Simulation summary

According to PET-OMAD-S+D3(BJ) (machine-learned potential), orthorhombic C₂N₂Te₂ in P2₁2₁2₁ has a volume of 21.5 Å³/atom. At the PET-OMat-S (machine-learned potential) level, tetragonal tantalum phosphide in I4₁md shows a volume of 15.9 Å³/atom. According to DFT (PBEsol), tetragonal UPd₅Al₂ in I4/mmm (+1.5% biaxial strain in the (110) plane) (remark: doubtful: the result may have an error that comes from the set-up or the analysis) has a largest local magnetic moment (spin contribution) of 1.920 Bohr magnetons. According to rVV10, monoclinic MnPd₄Pt in C2/m (+3% biaxial strain in the (001) plane) has a total magnetic moment per atom of 0.00 μB per atom. According to r²SCAN+D3(BJ), ScHf2As in Cmcm has a heat of formation of -0.74 eV atom⁻¹. At the PBEsol+D3 level, carbon dioxide phase III (-1.2% uniaxial strain along [100]) shows a volume of 13.3 Å³/atom. Experiment gives unstrained CO2 (Pa-3) a volume of 14.82 Å³/atom (150 K, diffraction). At the PBEsol0 level, trigonal MgCdHg₂Se₄ in P3m1 shows a computed energy band gap of 1.11 eV. At the DFT (PBEsol) level, monoclinic Sr₂VNbO₆ in C2/m (spins ferromagnetic) shows a total magnetic moment per atom of 0.08 μB per atom. At the MACE-MPA-0 (machine-learned potential) level, Al3PAs2 in Immm shows a GH of 42.32 GPa, a VRH Young's modulus of 109.8 GPa, a polycrystalline Poisson's ratio ν (Hill average) of 0.298, a longitudinal wave speed cL in a polycrystal of 5.973 km/s, a polycrystalline transverse sound velocity of 3.206 km/s and a Debye temperature from elastic constants of 409.8 K. At the DFT (PBEsol) level, tetragonal Mn₃NbFe₂ in P4/mmm shows a volume of 11.9 Å³/atom. According to HSE06+D3, C8H12S4 in P-1 (at 1 GPa) has a lattice parameter a of 6.421 Å, a unit-cell parameter b of 6.471 Å, a cell parameter along the c axis of 6.882 Å, a D_calc of 1.569 g/cm³, a mean nearest-neighbour distance of 1.247 Å and a shortest S–neighbor distance in the first coordination shell of 1.356 Å. At the DFT-LDA level, trigonal TaSn₂SSe₅ in P3m1 shows a mean density of states in a window of roughly ±0.2 eV centred on EF of 0.281 states/eV per atom.